Calculated properties

Crystal & Symmetry & System & Functional & Result & measured \\
\hline
half-Heusler TiNiSn & F$\bar{4}$3m & at 7.5 GPa & MACE-MPA-0 (machine-learned potential) & V/N 17 A^3/atom & TiNiSn (F-43m) at ambient pressure: volume = 17.44 Å³/atom (diffraction) \\
rorisite (CaFCl) & P4/nmm & - & optB88-vdW & CBM effective mass 0.81 mₑ & - \\